{"formula": "CrOCl", "sg": "Pmmn", "xc": "PBEsol", "unit cell dimension a [Å]": 3.129, "length of lattice vector b [Å]": 3.843, "length of lattice vector c [Å]": 8.189, "lab value": "a = 3.179 Å (on the paper's own axes)"}
{"formula": "PtCu3", "sg": "Pm-3m", "xc": "r2SCAN", "cohesive energy E_coh [eV per atom]": 4.50}
{"formula": "sursassite Mn2Al3Si3O11(OH)3", "xc": "PBE+D3", "remark": "D3 may have made this false", "c33 [GPa]": 268, "c44 [GPa]": 59.8, "c66 [GPa]": 86.4}
{"formula": "orthorhombic NaBF4", "xc": "vdW-DF-cx", "E_form [eV per atom]": -3.01, "lab value": "formation enthalpy -1844.7 kJ/mol (298 K)"}
{"formula": "BaZnP2O7", "sg": "P-1", "xc": "r²SCAN+D3", "remark": "of the electrons alone, at long wavelengths", "real part of the refractive index": 1.69, "optical birefringence": 0.0433}
{"formula": "Ba3Sr2Ti5O15", "sg": "C2/m", "xc": "r2SCAN", "E_form [eV per atom]": -3.43}
{"formula": "LaNi12B6", "sg": "Cmc2_1", "xc": "r2SCAN", "atomic volume [Å³ per atom]": 10.2, "lab value": "volume 10.37 Å³/atom (diffraction)"}
{"formula": "AlB2-type TiB2", "xc": "PBEsol", "unit cell dimension a [Å]": 3.017, "length of lattice vector c [Å]": 3.185, "lab value": "a = 3.026, c = 3.213 Å (AlB2 type (C32), X-ray diffraction)"}
{"formula": "ZnAs", "sg": "Pbca", "xc": "HSE06+D3", "calculated direct band gap [eV]": 1.43}
{"formula": "EuO", "sg": "Fm-3m", "xc": "PET-OMATPES (a learned potential that was trained on r²SCAN), at its own relaxed structure and not DFT's", "atomic volume [Å³ per atom]": 15.9, "lab value": "volume 17.01 Å³/atom (diffraction)"}
{"formula": "galenobismutite (PbBi2S4)", "xc": "PBEsol", "shear modulus (isotropic average) [GPa]": 26.9, "isotropic modulus of elasticity E [GPa]": 68.8, "ν_iso": 0.278, "c11 [GPa]": 72.8, "c12 [GPa]": 35.3, "c13 [GPa]": 27.0}
{"formula": "rutile ZnF2", "sg": "P4_2/mnm", "xc": "r²SCAN0", "high-frequency dielectric constant": 2.24}
{"formula": "Sn2Ta2O7", "sg": "Fd-3m", "case": "on the r2SCAN structure", "xc": "B3LYP", "calculated E_g [eV]": 2.76}
{"formula": "alunite (KAl3(SO4)2(OH)6)", "xc": "revPBE", "shear modulus (isotropic average) [GPa]": 32.7, "isotropic modulus of elasticity E [GPa]": 75.9, "ν_iso": 0.159, "c11 [GPa]": 142, "c12 [GPa]": 33.8, "c13 [GPa]": 9.2}
{"formula": "FeSiO3", "sg": "Pbca", "xc": "r²SCANh", "calculated E_g [eV]": 2.49}
{"formula": "chalcopyrite CuInSe2", "sg": "I-42d", "xc": "vdW-DF3-opt2", "longitudinal velocity of sound [km s⁻¹]": 3.89, "shear wave velocity [km s⁻¹]": 1.91, "T_D [K]": 216, "lab value": "longitudinal speed of sound 3.77 km/s (diamond-like, literature experiment), transverse speed of sound 2.1 km/s (diamond-like, literature experiment), Debye temperature 221.9 K (chalcopyrite)"}
{"formula": "AuCu3-type LaPd3", "xc": "r²SCANh", "atomic volume [Å³ per atom]": 18.5, "lab value": "volume 18.85 Å³/atom (diffraction)"}
{"formula": "Cu2ZnSnS4", "sg": "I-4", "xc": "revPBE+D3", "unit cell dimension a [Å]": 5.364, "length of lattice vector c [Å]": 10.730, "lab value": "a = 5.436 Å (tetragonal)"}
{"formula": "C-type Gd2O3", "xc": "PBEsol", "calculated E_g [eV]": 3.08, "lab value": "band gap 5.4 eV (at an unstated temperature)"}
{"formula": "CdSb", "sg": "Pbca", "xc": "r²SCAN0", "unit cell dimension a [Å]": 6.487, "length of lattice vector b [Å]": 8.294, "length of lattice vector c [Å]": 8.604, "lab value": "a = 6.47 Å (300 K, on the paper's own axes)"}
{"formula": "berthierite (FeSb2S4)", "xc": "RPBE", "E_form [eV per atom]": -0.17, "lab value": "formation enthalpy -256.2 kJ/mol (298.15 K, critical compilation of equilibrium and calorimetric data)"}
{"formula": "Nb3Se5Cl7", "sg": "P2_1/m", "xc": "HSE06", "remark": "it relaxed far from the starting structure", "E_form [eV per atom]": -1.13}
{"formula": "tetragonal SrWO4", "xc": "PET-MAD (a learned potential that was trained on r²SCAN), at its own relaxed structure and not DFT's", "E_form [eV per atom]": -2.90, "lab value": "formation enthalpy -1639.7 kJ/mol (tetragonal, 298 K)"}
{"formula": "KEuPSe4", "sg": "P21/m", "xc": "optB86b-vdW", "atomic volume [Å³ per atom]": 28.7, "lab value": "volume 29.30 Å³/atom (173 K, diffraction)"}